DFT results

At the DFT (r2SCAN) level, rubidium nickel chloride (RbNiCl3) (space group P63/mmc) (+2% [0001] uniaxial strain, lateral dimensions fixed) shows a maximum local spin moment of 1.577 Bohr magnetons, an E_strain of 1.510 meV per atom and a uniaxial normal stress (compression negative) of 1.193 GPa. Experiment gives unstrained RbNiCl3 (hexagonal, P63/mmc) an ordered moment of 1.5 μB (for Ni, 4.2 K). According to DFT (PBE), Fe3CoB2 (space group Fmm2) (+0.8% [010] uniaxial strain) has a magnetic moment of 1.07 μB per atom. At the GFN1-xTB (tight binding) level, Mo3SnS4Se4 (space group Pmm2) (-1.5% (010) biaxial strain) (remark: doubtful: it relaxed to a cell whose proportions differ from the given one's by over 8%) shows a density of states within about 0.4 eV of the Fermi energy of 0.280 states/eV per atom, an E_strain of 4.384 meV per atom and a mean in-plane stress σ∥ (positive = tensile) of -2.481 GPa. According to DFT (PBEsol), ZrZn3 (space group I4/mmm) has a volume of 15.9 Å^3/atom. At the DFT (PBE) level, InGa3P3As (space group Amm2) shows a ΔEf of -0.35 eV atom⁻¹. At the PBE+U level, CsMnTlO3 (space group Cmcm) shows a ΔEf of -1.52 eV atom⁻¹. According to DFT (r2SCAN), LaTeCl (space group P4/nmm) (-3.6% [110] uniaxial strain) has a mean lateral strain ε_lat of 0.863 %. At the DFT (r2SCAN) level, a free-standing 2D crystal of MgSn2O3 (uniaxial strain of +4% parallel to the shortest primitive vector) (remark: doubtful) shows a hole effective mass (harmonic mean over directions) of 8.363 m_0. At the SevenNet-l3i5 (machine-learned potential) level, PbCdSSe (space group P4/mmm) shows a bulk modulus K of 57 GPa. At the MACE-MPA-0 (machine-learned potential) level, NbMnCoAl (space group F-43m) (-1.5% (001) biaxial strain) shows a min. optical phonon freq. at Γ (imag. as negative) of 214.5 cm-1. According to MACE-MPA-0 (machine-learned potential), Hf3TaC4 (space group Pm-3m) has a volume of 12.2 Å^3/atom. According to DFT (r2SCAN), YAl2N3 (space group P3m1) has a static k value of 11.2. According to SevenNet-l3i5 (machine-learned potential), CSn9 (space group I-4) has a volume of 31.2 Å^3/atom. At the MACE-MPA-0 (machine-learned potential) level, ZrV2H4 (space group I41/a) shows a volume of 8.5 Å^3/atom. At the optB86b-vdW level, HfZrV2Si4 (space group Pmmm) (on the lattice of HfZrTi2Si4) shows a density of states within about 0.2 eV of the Fermi energy of 0.673 states/eV per atom. At the PBE+D3(BJ) level, MoVS4 (space group P-6m2) (-2.4% biaxial strain in the (0001) plane) shows a unit-cell edge length a of 3.069 Å, a c-axis lattice parameter of 11.92 Å, a crystallographic density Dx of 4.697 g/cm^3, a mean nearest-neighbour distance of 2.352 Å, a minimum first-shell distance around S of 2.322 Å and a longest center-to-vertex distance in the S coordination polyhedron of 2.382 Å. According to DFT (PBEsol), Ni2HgSn (space group P6mm) has a crystallographic density Dx of 10.76 g/cm^3, a mean nearest-neighbour distance of 2.590 Å, a unit-cell edge length a of 5.205 Å and a c-axis lattice parameter of 8.615 Å. At the PBE+D3(BJ) level, Mg3H4O5 (space group P-3m1) (+2.4% [1-100] uniaxial strain, lateral dimensions fixed) shows a calculated Eg^dir of 3.912 eV. At the DFT (PBEsol) level, Y2O3 (space group P-421c) (+0.8% biaxial strain in the (110) plane) shows an effective mass of electrons of 0.51 m_0. According to DFT (LDA), B2 NiZn has a volume of 11.0 Å^3/atom. When it is measured, the volume is 12.30 Å³/atom (diffraction). According to MEAM (force field), D022 VNi3 (space group I4/mmm) has a volume of 12.0 Å^3/atom. When it is measured, the volume is 11.14 Å³/atom (diffraction). According to DFT (r2SCAN), Sn3SSe5 (space group P3m1) (remark: doubtful: it includes the strain energy of another functional's geometry) has a ΔEf of -0.42 eV atom⁻¹. According to DFT (PBEsol), NbAl (space group P4/mmm) has a volume of 16.7 Å^3/atom. According to DFT (PBEsol), SrAl2HfO6 (space group I-42m) (in the unit cell of BaAl2HfO6) has a hole effective mass (harmonic mean over directions) of 0.997 m_0. At the r2SCAN+D3(BJ) level, Mo3VSe8 (space group Pmm2) ([001]–[010] shear strain: +3%) shows a calculated energy gap of 0.00 eV. According to WC, wurtzite SiGe (space group P63mc) has an energy difference ΔE with respect to the R-3m phase of 17.35 meV per atom. According to revPBE, HfZr3S8 (space group I-42m) (pressure: 1 GPa) has a calculated Eg^dir of 1.083 eV. At the DFT (r2SCAN) level, Li2Ca (space group Fd-3m) shows a ΔEf of -0.02 eV atom⁻¹. In experiments on Li2Ca (P63/mmc), the formation enthalpy is -8.1 kJ/mol, or -0.028 eV per atom (by solution calorimetry). According to PET-OMat-S (machine-learned potential), NiIn4AuSn4 (space group C2) has a bulk modulus K of 51 GPa. According to PBE+D3(BJ), TiSn2S3Se3 (space group P3m1) (-2.4% [1-100] uniaxial strain) has a volume of 22.4 Å^3/atom. According to DFT (PBEsol), a sheet of Sb2AsPO8 (remark: doubtful) has a hole effective mass (harmonic mean over directions) of 0.740 m_0. At the PET-OMat-S (machine-learned potential) level, Pb2HfTiO6 (space group P4mm) (+1% (001) biaxial strain) shows a volume of 14.0 Å^3/atom.